According to DFT-LDA, a nanosheet of gallium(II) telluride (GaTe) (space group R3m) (3-layer-thick film) has a calculated bandgap of 0.5 eV. Measurements on GaTe (C2/m) find a band gap of 1.67 eV (nanostructure, 4 layers, room-temperature photoluminescence peak).
According to DFT (r2SCAN), the (110) facet of CuIn$_{4}$ intermetallic (space group Ccce) (slab thickness = 10.9 Å) has a calculated bandgap of 0.0 eV.
At the hybrid DFT (HSE06) level, SnSiO4 (space group Cmmm) shows a calculated bandgap of 4.4 eV.
According to r²SCAN+D4, the (001) facet of orthorhombic indium monosulfide (slab thickness = 5.9 Å) has a calculated bandgap of 0.9 eV. When bulk InS (orthorhombic, Pnnm) is measured, the band gap is 1.9 eV.
At the DFT-LDA level, the (100) facet of orthorhombic magnesium germanium nitride (space group Pna2$_{1}$) (slab thickness = 10.9 Å) shows a calculated bandgap of 1.4 eV. Experimentally, MgGeN2 (Pna21) has a band gap of 4.28 eV (film, optical transmittance).
At the hybrid DFT (HSE06) level, CsKTeCl$_{6}$ (space group F$\bar{4}$3m) shows a calculated bandgap of 3.5 eV.
At the DFT (PBEsol) level, the NdRh2Si2 (100) surface (space group No. 139) (4.0 Å thin film) (remark: 4f levels left out) shows a calculated bandgap of 0.0 eV.
At the PBEsol0 level, defect chalcopyrite zinc gallium telluride shows a calculated bandgap of 2.3 eV. Experiment gives it a band gap of 1.35 eV (defect chalcopyrite, 298 K).
At the HSE06@PBE level, the (111) facet of disodium oxide (Na$_{2}$O) (space group Fm$\bar{3}$m) (slab thickness = 19.2 Å) shows a calculated bandgap of 3.1 eV.
At the DFT (PBE) level, a film, in (001) orientation, of iron (Fe) (thickness: approx. 7 Å) shows a calculated bandgap of 0.0 eV.
At the RPBE level, Na$_{6}$MnCl$_{8}$ (sodium manganese chloride) (space group Fm$\bar{3}$m) shows a calculated bandgap of 2.7 eV.
According to r²SCAN+rVV10, a sheet of TaS2 (space group R-3m) (2 layers) has a calculated bandgap of 0.0 eV.
According to HSE06@PBE, a nanosheet of W$_{2}$Se$_{3}$S (space group Cm) (2-layer-thick film) has a calculated bandgap of 1.8 eV.
According to HSE06@PBE, the (100) facet of stishovite (silicon dioxide) (slab thickness = 4.2 Å) has a calculated bandgap of 6.5 eV. As measured, bulk SiO2 (P42/mnm) has an optical gap of 8.75 eV (single crystal, 290 K, optical absorption threshold).
According to PBE0@PBE, a nanosheet of tungstenite (tungsten disulphide) (space group P6$_{3}$/mmc) (number of layers: 1) has a calculated bandgap of 3.1 eV. As measured, WS2 (2H monolayer, P63/mmc) has an optical gap of 1.95 eV (monolayer, film, 280 K, photoluminescence).
According to DFT (PBEsol), the (001) facet of diamond cubic silicon (space group Fd$\bar{3}$m) (16.3 Å layer with hydrogen surface passivation) has a calculated bandgap of 0.8 eV. Measurements on bulk Si (crystalline, Fd-3m) find a band gap of 1.1 eV.
At the PBEsol+SOC level, the (100) facet of LaIrSi$_{3}$ (lanthanum iridium silicide) (space group I4mm) (slab thickness = 4.3 Å) shows a calculated bandgap of 0.0 eV. Experiment gives bulk LaIrSi3 (I4mm) a band gap of 0 eV (a metal, no gap).
According to DFT (PBE), Ge$_{2}$N$_{2}$O (space group Cmc2$_{1}$) has a calculated bandgap of 2.9 eV.
At the RPBE level, the (101) facet of tetragonal platinum monosulfide (slab thickness = 15.3 Å) shows a calculated bandgap of 0.4 eV. Experiment gives bulk PtS (tetragonal, B17, P42/mmc) an optical gap of 0.8 eV (polycrystal).
At the HSE06@PBE level, Lu$_{2}$Si$_{4}$TaNbO$_{16}$ (space group P$\bar{4}$m2) shows a calculated bandgap of 4.8 eV.
At the DFT-LDA level, a (110) film of AgCuAl2 (about 8 Å thick, with Au for the outermost Ag) shows a calculated bandgap of 0.0 eV.
At the HSE06@PBE level, the (11$\bar{2}$0) facet of MgCdS$_{2}$ (magnesium cadmium sulfide) (space group P3m1) (slab thickness = 6.0 Å) shows a calculated bandgap of 3.7 eV.
At the PBE+D3 level, a nanosheet of BiSbSe$_{3}$ (space group Cm) (2-layer-thick film) shows a calculated bandgap of 0.5 eV.
According to DFT (PBEsol), the (100) facet of CuCrF$_{4}$ (copper chromium fluoride) (space group Cmmm) (slab thickness = 10.1 Å) has a calculated bandgap of 0.0 eV.
According to HSE06@PBE, a nanosheet of Si$_{2}$AsP (space group Cm) (number of layers: 1) has a calculated bandgap of 2.4 eV.
According to DFT-LDA, HfTiN2 (space group C2/m) has a calculated bandgap of 0.0 eV.
At the hybrid DFT (HSE06) level, the (11$\bar{2}$0) facet of CdZnO$_{2}$ (cadmium zinc oxide) (space group R3m) (slab thickness = 5.1 Å) shows a calculated bandgap of 2.4 eV.
At the DFT (PBE) level, MgZn$_{3}$S$_{3}$Se (space group R3m) shows a calculated bandgap of 1.6 eV.
According to PBE+D3, the (100) surface of ε-Ag3Sn (space group Pmmn) (11.9 Å film) has a calculated bandgap of 0.0 eV. Experiment gives bulk Ag3Sn (Pmmn) a band gap of 0 eV (a metal, no gap).
At the DFT (PBE) level, the (110) facet of chalcopyrite copper aluminum sulfide (slab thickness = 7.4 Å) shows a calculated bandgap of 1.8 eV. Experimentally, bulk CuAlS2 (chalcopyrite, I-42d) has a band gap of 3.5 eV.
At the HSE06@PBE level, the (11$\bar{2}$0) facet of sodium bismuth sulfide (NaBiS$_{2}$) (space group R$\bar{3}$m) (slab thickness = 6.0 Å) shows a calculated bandgap of 1.0 eV. As measured, NaBiS2 (alloy, Fm-3m) has a band gap of 1.4 eV (nanostructure, optical absorption).
At the HSE06@PBE level, Ga$_{2}$PAs (space group P3m1) shows a calculated bandgap of 1.6 eV. Experimentally, GaP0.5As0.5 (alloy, F-43m) has a band gap of 2.05 eV.